| Formula | Space group | System | Theory | Result | experimental value |
|---|---|---|---|---|---|
| trigonal NaLi2AcP2 (sodium lithium actinium phosphide) | P-3m1 | - | mBEEF | m_e* 0.53 m0 | - |
| r-BN | R3m | shear strain of +4.5% between the [1-100] and [11-20] directions | HSE06 | calculated minimum direct band gap 6.107 eV | BN (hexagonal (layered), P63/mmc): smallest direct gap = 6.42 eV (film, 300 K, photocurrent excitation spectroscopy) |
| tetragonal Mg2SnSiN4 | I-4 | (001) in-plane biaxial strain of -3% | PBEsol+D3 | calculated minimum direct band gap 2.532 eV | - |
| orthorhombic Ni-In compound NiIn | Cmmm | at 9 GPa | PBEsol+DMFT | calculated E_g 0.00 eV | - |
| cubic USi3 (uranium silicide) | Pm-3m | - | HSE06 | average DOS within approximately ±0.2 eV of the Fermi level 0.535 states/eV per atom; Fermi velocity averaged over the Fermi surface 5.098 10⁵ m/s | - |
| orthorhombic Pb2SnS3 (lead tin sulfide) | Pmmn | (001) in-plane biaxial strain of -1% | LDA | energy relative to the unstrained structure 2.924 meV/atom; mean in-plane stress (negative in compression) -1.925 GPa | - |
| cubic Co-Pt compound CoPt3 | Pm-3m | - | PBEsol | lattice parameter a 3.827 angstrom; calculated density 19.08 g/cm3; ⟨d_NN⟩ 2.706 angstrom; d_min(Co–first shell) 2.706 angstrom; longest Co bond length in the first coordination shell 2.706 angstrom | a = 3.84 Å (L1_2) |
| hexagonal Ba2Zn2GeSn | P-6m2 | [0001] axis strained uniaxially by -3% | SevenNet-l3i5 (machine-learned potential) | energy relative to the unstrained structure 2.289 meV/atom; applied uniaxial stress (σ > 0 for tension) -0.799 GPa | - |